{"formula": "HPbSeCl", "sg": "C2/m", "case": "(001)-plane biaxial strain: +1.5%", "xc": "rVV10", "remark": "without LO-TO splitting", "maximum zone-center phonon frequency (no LO-TO splitting) [cm⁻¹]": 2258}
{"formula": "Pt5InP", "sg": "P4/mmm", "xc": "r²SCAN", "remark": "without LO-TO splitting", "maximum zone-center phonon frequency (no LO-TO splitting) [cm⁻¹]": 338}
{"formula": "Cd₂Sn₂AsSb₃", "sg": "C2", "case": "uniaxially strained by -1.5% along [100]", "xc": "GAM", "remark": "without LO-TO splitting", "maximum zone-center phonon frequency (no LO-TO splitting) [cm⁻¹]": 184}
{"formula": "orthorhombic WSnO₄", "case": "(001)-plane biaxial strain: +0.5%", "xc": "PET-OMat-S (machine-learned potential)", "remark": "without LO-TO splitting", "maximum zone-center phonon frequency (no LO-TO splitting) [cm⁻¹]": 898, "expt.": "unstrained WSnO4 (Pnna): highest zone-centre phonon = 778 cm⁻¹ (powder, micro-Raman spectroscopy)"}
{"formula": "GaAl₂N₂P", "sg": "Cm", "case": "(100)-plane biaxial strain: -1.2%", "xc": "GGA-PBEsol", "remark": "without LO-TO splitting", "maximum zone-center phonon frequency (no LO-TO splitting) [cm⁻¹]": 684}
{"formula": "Zr₃Mg₂", "sg": "R3̄m", "xc": "MACE-MPA-0 (machine-learned potential)", "remark": "without LO-TO splitting", "maximum zone-center phonon frequency (no LO-TO splitting) [cm⁻¹]": 264}
{"formula": "Se₂Cl", "sg": "C2/m", "xc": "PET-MAD-S 1.6+D3(BJ) (machine-learned potential)", "remark": "without LO-TO splitting", "maximum zone-center phonon frequency (no LO-TO splitting) [cm⁻¹]": 260}
{"formula": "Zr₂AgCd", "sg": "P4/mmm", "case": "fixed Zr₂AgZn cell", "xc": "SOGGA", "remark": "without LO-TO splitting", "maximum zone-center phonon frequency (no LO-TO splitting) [cm⁻¹]": 208}
{"formula": "TiGaSi", "sg": "Cmcm", "case": "(001)-plane biaxial strain: +1.2%", "xc": "r²SCAN", "remark": "without LO-TO splitting", "maximum zone-center phonon frequency (no LO-TO splitting) [cm⁻¹]": 401}
{"formula": "CdSnAsSb", "sg": "R3m", "case": "uniaxially strained by +1.5% along [0001]", "xc": "r²SCAN", "remark": "without LO-TO splitting", "maximum zone-center phonon frequency (no LO-TO splitting) [cm⁻¹]": 224}
{"formula": "CoSb2-type IrN₂", "case": "uniaxially strained by -0.75% along [100]", "xc": "r²SCAN", "remark": "without LO-TO splitting", "maximum zone-center phonon frequency (no LO-TO splitting) [cm⁻¹]": 892}
{"formula": "NaGaSe₂", "sg": "P3̄m1", "xc": "PET-OMat-S (machine-learned potential)", "remark": "without LO-TO splitting", "maximum zone-center phonon frequency (no LO-TO splitting) [cm⁻¹]": 237}
{"formula": "AlB2-type NbB₂", "case": "(101̄0)-plane biaxial strain: -0.8%", "xc": "GGA-PBEsol", "remark": "without LO-TO splitting", "maximum zone-center phonon frequency (no LO-TO splitting) [cm⁻¹]": 842}
{"formula": "Ga3Al2Bi3Sb2", "sg": "C2", "case": "+0.8% biaxial strain in the (001) plane", "xc": "GGA-PBEsol", "remark": "without LO-TO splitting", "maximum zone-center phonon frequency (no LO-TO splitting) [cm⁻¹]": 288}
{"formula": "InAlN₂", "sg": "R3m", "xc": "HSE", "remark": "without LO-TO splitting", "maximum zone-center phonon frequency (no LO-TO splitting) [cm⁻¹]": 798}
{"formula": "SnSi₇", "sg": "I4̄2m", "xc": "r²SCAN", "remark": "without LO-TO splitting", "maximum zone-center phonon frequency (no LO-TO splitting) [cm⁻¹]": 506}